First-principles data

Q: What does GFN1-xTB (tight binding) give for rhombohedral tungsten disulfide ((10-10) plane strained biaxially by -2%)?
A: The volume per atom is 16.4 Å³ per atom.
When unstrained WS2 (R3m) is measured, the volume is 17.74 Å³/atom (diffraction).

Q: What does r2SCAN give for Fe2Pt3PdNi2 (space group Pmm2) (uniaxially strained by -2.4% along [001])?
A: The electronic DOS in a window of about ±0.2 eV centered on the Fermi energy is 0.621 states/eV per atom, the electron spin polarization in an energy window around EF is -45.92 % and the max. atomic spin moment ms is 3.400 μ_B.

Q: What does PET-OMAD-S (machine-learned potential) give for A15 Mo3Al?
A: The volume per atom is 14.9 Å³ per atom.

Task: estimate the rVV10 result for diamond (carbon).
Answer: calculated bandgap energy 4.29 eV
When C (Fd-3m) is measured, the band gap is 5.4 eV (diamond, 0 K).

Task: estimate the r2SCAN+rVV10 result for aluminium monoiodide (AlI) (space group C2/m).
Answer: electronic DOS in a window of about ±0.4 eV centered on the Fermi energy 0.262 states/eV per atom

Q: What does PBEsol give for spinel zinc gallate?
A: The volume per atom is 10.4 Å³ per atom.

Q: What does revPBE give for La3AgAu2O6 (space group C2/m)?
A: The volume per atom is 20.4 Å³ per atom.

Task: estimate the HSE06 result for In2GaAlAs4 (space group Pm) (-3% biaxial strain in the (100) plane).
Answer: calculated bandgap energy 0.71 eV